Computed values

PBEsol run on rhombohedral Hg5Mg2S7 (R3m) finished: elastic constant C44 = 13.96 GPa, Poisson's ratio (Hill) = 0.375, longitudinal wave velocity of the polycrystalline aggregate = 3.611 km/s, speed of sound (shear waves, polycrystal) = 1.615 km/s, Debye temperature derived from elastic moduli = 186.6 K
SG4 run on Mo2C (P-3m1) finished: average volume per atom = 12.3 Å³ per atom
LDA run on trigonal Mg2CaSb2 (P-3m1), at p = 4 GPa finished: average volume per atom = 24.8 Å³ per atom; vs experiment: Mg2CaSb2 (P-3m1) at ambient pressure: volume 28.51 Å³/atom (diffraction)
PET-MAD-S 1.6 (machine-learned potential) run on GaAlN2 (P4/mmm), -2% biaxial strain in the (100) plane finished: average volume per atom = 8.5 Å³ per atom
PBEsol run on monoclinic Cd2Zn2SeTe3 (C2) finished: average volume per atom = 29.3 Å³ per atom
PBEsol run on BaSrAsI (R3m), +1.6% biaxial strain in the (11-20) plane finished: elastic strain energy = 2.854 meV/atom, ⟨σ∥⟩ (tension positive) = 0.810 GPa
optB88-vdW run on tetragonal ZnAuZrHf (P4mm) finished: electronic density of states near the Fermi level (within about 0.2 eV) = 0.891 states/eV per atom, mean Fermi speed = 2.583 10⁵ m/s
PBEsol run on zinc blende InSb (F-43m), at p = 3 GPa (remark: without LO-TO splitting) finished: top zone-centre optical mode = 188 cm^-1; vs experiment: InSb (zincblende, F-43m) at ambient pressure: highest zone-centre phonon 179.6 cm⁻¹ (300 K, polarized micro-Raman)